[DFT-HSE06] PbSn2ZnS4 (Cm, no. 8), +3% biaxial strain in the (100) plane, other dimensions held: calculated minimum direct energy gap = 2.133 eV, strain energy Es = 9.020 meV/atom, average in-plane normal stress (+ tensile, − compressive) = 1.726 GPa
[DFT-PBEsol] Cd2HgS3 (P6_3mc, no. 186): calculated minimum direct energy gap = 0.402 eV
[TASK] RbKPdBr4 (Pmmm): calculated minimum direct energy gap = 1.826 eV
[BEEF-vdW] ScAgTe2 (P-3m1, no. 164): calculated minimum direct energy gap = 0.944 eV
[M06-SX] MgY2Se4 (R-3m, no. 166): calculated minimum direct energy gap = 2.951 eV
[DFT-HSE06] SnO2 (Pbca, no. 61): calculated minimum direct energy gap = 3.110 eV [measured: SnO2 (rutile, P42/mnm): band gap = 3.7 eV (0 K)]
[DFT-HSE06] ZrTi2SSe5 (Cm, no. 8) (remark: doubtful): calculated minimum direct energy gap = 0.673 eV
[optB88-vdW] galena (PbS) (Fm-3m), -0.5% uniaxial strain along [110]: calculated minimum direct energy gap = 0.574 eV [measured: unstrained PbS (rocksalt, Fm-3m): smallest direct gap = 0.41 eV (300 K)]
[evGW0@PBEsol] GaScO3 (R3c): calculated minimum direct energy gap = 5.915 eV
[DFT (LDA)] GaAl3P2As2 (R3m, no. 160), on the lattice of GaAl3P2Sb2: calculated minimum direct energy gap = 0.774 eV
[HSE03] CsNbS2 (P-6m2, no. 187): calculated minimum direct energy gap = 1.189 eV
[DFT-r2SCAN] Zr2Te3SeCl4 (Cm, no. 8), +3% shear strain between [100] and [010]: calculated minimum direct energy gap = 1.034 eV
[DFT-PBEsol] Ga2TiO5 (Cmcm, no. 63): calculated minimum direct energy gap = 2.976 eV
[DFT-HSE06] Zn3TeS2 (I2_12_12_1, no. 24): calculated minimum direct energy gap = 2.009 eV
[DFT-HSE06] CdZn3SeTe3 (R3m, no. 160): calculated minimum direct energy gap = 1.805 eV
[AM05+U] AgCuAl2Se4 (I-42m): calculated minimum direct energy gap = 0.837 eV
[DFT-PBEsol] Hf2CN4 (P-3m1): calculated minimum direct energy gap = 2.647 eV
[AK13] Ga2AlBP4 (R3m, no. 160): calculated minimum direct energy gap = 1.269 eV
[PBE0] ScGaAlN3 (I4mm), +0.8% uniaxial strain along [001]: calculated minimum direct energy gap = 2.756 eV
[DD-RSH-CAM] Ruddlesden-Popper Ba2ZrO4, +1% uniaxial strain along [100]: calculated minimum direct energy gap = 6.006 eV
[DFT-HSE06] GaAlN2 (P4/mmm, no. 123), +3% uniaxial strain along [100], other dimensions held: calculated minimum direct energy gap = 3.028 eV
[DFT-HSE06] M'-LuTaO4 (P2/c, no. 13), +1.2% biaxial strain in the (100) plane: calculated minimum direct energy gap = 6.136 eV
[DD-PBE0] 2H-MoTe2, -2% biaxial strain in the (0001) plane: calculated minimum direct energy gap = 1.420 eV [measured: unstrained MoTe2 (P63/mmc): smallest direct gap = 1.03 eV (room-temperature photoluminescence)]
[DFT-HSE06] MgSe (R3m, no. 160), +1% uniaxial strain along [1-100]: calculated minimum direct energy gap = 3.596 eV [measured: unstrained MgSe (zinc blende, F-43m): band gap = 4.05 eV (300 K)]